DFT results

Crystal  Space group  Case  Theory  Result  expt.
FeIr2Sn7  Fmm2, orthorhombic  -  DFT-PBE  a 9.477 angstrom; unit-cell edge length b 13.30 angstrom; c-axis lattice parameter 13.30 angstrom  -
BaAl4  I4/mmm, tetragonal  +3% (001) biaxial strain  DFT-r2SCAN  a 4.704 angstrom; c-axis lattice parameter 11.09 angstrom; ρ_calc 3.320 g cm⁻³; mean nearest-neighbour distance 2.892 angstrom; shortest center-to-vertex distance in the Ba coordination polyhedron 3.587 angstrom; d_max from Ba to its first coordination shell 3.635 angstrom  unstrained BaAl4 (BaAl4 type, I4/mmm): a = 4.57, c = 11.25 Å; unstrained BaAl4 (I4/mmm): density = 3.54 g/cm³ (X-ray density)
Pb2CoZnO4  P4/mmm  -  DFT-PBEsol  a 3.857 angstrom; c-axis lattice parameter 7.914 angstrom; ρ_calc 8.501 g cm⁻³; mean nearest-neighbour distance 2.030 angstrom  -
ordered PbZr0.5Ti0.5O3  R3m, rhombohedral  -3% uniaxial strain parallel to [0001]  DFT-PBEsol  a 5.749 angstrom; c-axis lattice parameter 13.74 angstrom; ρ_calc 8.226 g cm⁻³; mean nearest-neighbour distance 2.060 angstrom; shortest center-to-vertex distance in the Pb coordination polyhedron 2.454 angstrom; d_max from Pb to its first coordination shell 2.509 angstrom  -
CsSnBrI2 perovskite  P4/mmm, tetragonal  +1.5% (001) biaxial strain  DFT-r2SCAN  a 6.357 angstrom; c-axis lattice parameter 5.795 angstrom; ρ_calc 4.150 g cm⁻³; mean nearest-neighbour distance 3.291 angstrom; shortest center-to-vertex distance in the I coordination polyhedron 3.179 angstrom; d_max from I to its first coordination shell 3.179 angstrom  -
Cs2PbCdBr6  Pmm2, orthorhombic  +1.2% uniaxial strain parallel to [010]  DFT (LDA)  a 5.597 angstrom; unit-cell edge length b 11.14 angstrom; c-axis lattice parameter 5.626 angstrom; ρ_calc 5.040 g cm⁻³; mean nearest-neighbour distance 2.951 angstrom; shortest center-to-vertex distance in the Pb coordination polyhedron 2.799 angstrom  -
ordered In0.75Ga0.25N  C2/m, monoclinic  -1.6% (001) biaxial strain  DFT-PBEsol  a 10.02 angstrom; unit-cell edge length b 4.509 angstrom; c-axis lattice parameter 9.162 angstrom; ρ_calc 8.419 g cm⁻³; mean nearest-neighbour distance 2.192 angstrom; shortest center-to-vertex distance in the Ga coordination polyhedron 2.138 angstrom  -
TlScS2  P63/mmc  -1% biaxial strain in the (0001) plane  DFT-PBEsol  a 3.691 angstrom; c-axis lattice parameter 14.83 angstrom; ρ_calc 5.951 g cm⁻³; mean nearest-neighbour distance 2.704 angstrom; shortest center-to-vertex distance in the Sc coordination polyhedron 2.567 angstrom; d_max from Sc to its first coordination shell 2.567 angstrom  unstrained TlScS2 (P63/mmc): a = 3.761, c = 14.942 Å (powder)
α-K2CO3  P63/mmc, hexagonal  -3% uniaxial strain parallel to [0001]  DFT-PBE  a 5.826 angstrom; c-axis lattice parameter 6.921 angstrom; ρ_calc 2.256 g cm⁻³; mean nearest-neighbour distance 1.807 angstrom; shortest center-to-vertex distance in the K coordination polyhedron 2.689 angstrom; d_max from K to its first coordination shell 2.937 angstrom  unstrained K2CO3 (monoclinic, P21/c): density = 2.43 g/cm³ (given as specific gravity); unstrained K2CO3 (α, P63/mmc): a = 5.7, c = 7.31 Å (823 K)
SnGe3Si8  P3m1, trigonal  -1.2% (0001) biaxial strain  DFT-PBEsol  a 3.883 angstrom; c-axis lattice parameter 19.64 angstrom; ρ_calc 3.635 g cm⁻³; mean nearest-neighbour distance 2.380 angstrom; shortest center-to-vertex distance in the Si coordination polyhedron 2.346 angstrom; d_max from Si to its first coordination shell 2.586 angstrom  -
YNiAl  P-62m, hexagonal  -  DFT-PBE  a 6.962 angstrom; c-axis lattice parameter 3.919 angstrom; ρ_calc 5.287 g cm⁻³; mean nearest-neighbour distance 2.696 angstrom  a = 7.039 Å (single crystal, single-crystal X-ray diffraction)
ordered Hg0.25Cd0.75S0.5Se0.5  P3m1, trigonal  -  DFT-PBEsol  a 4.226 angstrom; c-axis lattice parameter 13.79 angstrom; ρ_calc 5.916 g cm⁻³; mean nearest-neighbour distance 2.570 angstrom; shortest center-to-vertex distance in the Hg coordination polyhedron 2.558 angstrom; d_max from Hg to its first coordination shell 2.567 angstrom  -